Simulation summary

Task: estimate the M06-HF result for NbTe₂Br₂ [#2] (+4.5% biaxial strain in the (001) plane, other dimensions held).
Answer: computed band gap 6.0 eV

Q: What does TASK give for GeSi5 [I-4m2] (-2% uniaxial strain along [110])?
A: The computed band gap is 0.7 eV.

Task: estimate the HSE06 result for Hf₂SiGeO₈ [#119].
Answer: computed band gap 7.0 eV

Task: estimate the HSE06 result for wurtzite cadmium(II) sulfide (+1.5% biaxial strain in the (11-20) plane, other dimensions held).
Answer: computed band gap 2.0 eV
In the lab, unstrained CdS (hexagonal, P63mc) shows a band gap of 2.42 eV.

Task: estimate the HISS result for zinc gallium oxide [#63].
Answer: computed band gap 5.1 eV

Q: What does HSE06 give for In₃Ba₃Ge₂SbO₁₄ [#150]?
A: The computed band gap is 4.3 eV.

Q: What does r2SCANh give for SnCaN₂ [#122]?
A: The computed band gap is 2.4 eV.
Experimentally, SnCaN2 (R-3m) has a band gap of 2.3 eV (UV-vis diffuse reflectance).

Q: What does HSE06 give for La4Sc2O9 [P-3m1]?
A: The computed band gap is 4.6 eV.